DFT results

PBE gives skutterudite DyFe4P12 a formation energy of -0.6 eV/atom. LDA predicts that TaMoN (space group P4/nmm) has a density of states within about 0.2 eV of the Fermi level of 0.268 states/eV per atom. PBE+D4 predicts that InGa3Al2N6 (space group P3m1) (+2.25% (0001) biaxial strain) has a calculated smallest direct gap of 1.124 eV. PBEsol gives Ru2Ir5Co5 (space group P3m1) (+2% (10-10) biaxial strain) a lattice constant c of 25.21 Å, a density of 15.59 g/cm³, a mean distance to the nearest neighbour of 2.554 Å, a shortest distance from Co to its first shell of neighbours of 2.468 Å, a longest distance from Co to its first shell of neighbours of 2.710 Å and a strain normal to the (10-10) plane of -1.256 %. PET-MAD-S 1.6 (machine-learned potential) gives Ti2WMoSi4 (space group Pm) ((001) biaxial strain, ε∥ = +3%, ε⊥ = 0) (remark: doubtful: it relaxed to a cell whose proportions differ from the given one's by over 8%) an energy relative to the unstrained cell of 33.17 meV/atom and a mean in-plane stress, positive in tension of 11.55 GPa. PBE gives InGaAl2Sb4 (space group P-4m2) a shear modulus (Hill average) of 26.10 GPa, a Young's modulus (Hill average) of 65.62 GPa, an elastic constant C11 of 84.80 GPa, an elastic constant C12 of 17.80 GPa and an elastic constant C13 of 32.72 GPa. SevenNet-l3i5 (machine-learned potential) predicts that ordered Sn0.125Si0.875C (space group P3m1) ([11-20] axis strained uniaxially by -1.5%) has an energy relative to the unstrained cell of 2.426 meV/atom and a uniaxial stress, positive in tension of -4.611 GPa. PBE gives RuFe2Pd (space group P4/mmm) (pressure: 4 GPa) (remark: doubtful) a net magnetic moment of 0.0 μB/atom. PBE gives Fe2PtPd (space group Pmm2) (remark: doubtful: it includes the strain energy of another functional's geometry) a formation energy of -0.1 eV/atom. PBE gives HfWO5 (space group Pmn21) (remark: doubtful) a hole mass (harmonic mean over directions) of 1.692 m_e. PET-OMat-S (machine-learned potential) predicts that Mn6Co2CN (space group P4/mmm) has a volume of 11 Å³/atom. rVV10 gives NiSi2 (nickel disilicide) (space group I4/mcm) (+2.4% (001) biaxial strain) (remark: doubtful) a mean in-plane stress, positive in tension of 6.880 GPa. HSE06@PBE predicts that MgZnSSe (space group P3m1) ((0001) biaxial strain, ε∥ = +3%, ε⊥ = 0) has a calculated band gap of 2.4 eV. RPBE predicts that AuFeSe2 (space group Amm2) has a net magnetic moment of 0.8 μB/atom. PBE predicts that ordered Sn0.5Ge0.3Si0.2 (space group Cm) has a lattice constant a of 14.40 Å, a lattice constant b of 4.335 Å, a lattice constant c of 10.64 Å, a density of 4.979 g/cm³, a mean distance to the nearest neighbour of 2.573 Å and a β of the conventional cell of 119.4 °. PET-OMAD-S (machine-learned potential) predicts that ordered In0.5Ga0.5N (space group P-4m2) has a volume of 13 Å³/atom. r2SCAN gives BaGa2 (space group P4/nmm) a bulk modulus of 28 GPa. r2SCAN gives Ti2WAl9 (space group P4/mmm) ([001] axis strained uniaxially by -2.4%) a density of states within about 0.4 eV of the Fermi level of 0.563 states/eV per atom. PBEsol predicts that VTiCN (space group Cm) has a formation energy of -1.2 eV/atom. PET-OMAD-S+D3(BJ) (machine-learned potential) predicts that YSc4N5 (space group Immm) (+1.6% biaxial strain in the (001) plane) has a volume of 12 Å³/atom. PBEsol predicts that Cd2ZnTe3 (space group P3m1) has a lattice constant a of 4.485 Å, a lattice constant c of 11.05 Å, a density of 5.806 g/cm³ and a mean distance to the nearest neighbour of 2.719 Å. PBEsol gives Ge3SiO8 (space group R-3) (+2.4% biaxial strain in the (0001) plane, other dimensions held) a mean distance to the nearest neighbour of 1.885 Å, a shortest distance from Ge to its first shell of neighbours of 1.932 Å and a longest distance from Ge to its first shell of neighbours of 1.993 Å. PET-OMat-S (machine-learned potential) gives PtCo2NiSi8 (space group R3m) an elastic constant C44 of 44.92 GPa. Measurements on LiNbO3 (R3c) find a volume of 10.61 Å³/atom (293 K, diffraction). PBEsol predicts that ferroelectric lithium niobate has a volume of 11 Å³/atom. MACE-MPA-0+D3(BJ) (machine-learned potential) gives MgSn2ZnO4 (space group P4/nmm) (pressure: 4 GPa) a volume of 14 Å³/atom. Experiment gives InGaO3 (P63/mmc) a volume of 11.42 Å³/atom (diffraction). PBEsol gives InGaO3 (space group I4/mcm) a volume of 11 Å³/atom. GFN1-xTB (tight binding) predicts that ordered Sn0.125Si0.375Ge0.5 (space group P3m1) (-0.5% (11-20) biaxial strain) has a density of states within about 0.2 eV of the Fermi level of 0.059 states/eV per atom, an energy relative to the unstrained cell of 0.480 meV/atom and a mean in-plane stress, positive in tension of -0.603 GPa. Measurements on ZnS (phase not stated) find a formation enthalpy of -202.9 kJ/mol (298 K). PET-OMAD-S (machine-learned potential) predicts that 15R-zinc sulphide has a formation energy of -0.8 eV/atom. LDA predicts that PtNi3Si4 (space group R3) ([0001] axis strained uniaxially by +2.4%) has a volume of 12 Å³/atom. PBE predicts that alpha-Si3N4 (space group P31c) (+1.6% uniaxial strain along [11-20]) has a mean transverse strain of -0.382 %. r2SCAN+D3(BJ) predicts that LiAsF4 (space group C2/m) has a shear modulus (Hill average) of 18.35 GPa, a Young's modulus (Hill average) of 46.26 GPa and a Poisson's ratio (Hill average) of 0.260. MACE-MPA-0 (machine-learned potential) gives Ti3NiSi4 (space group Pm) a volume of 14 Å³/atom.